First-principles data

Q: What does r²SCAN give for FeNiB (C2)?
A: The modulus of elasticity in shear is 119 GPa and the E is 306 GPa.

Q: What does r2SCAN+rVV10 give for NbSe2Br2 (P-1)?
A: The average volume per atom is 26.1 Å³/atom.
In the lab, it shows a volume of 26.08 Å³/atom (diffraction).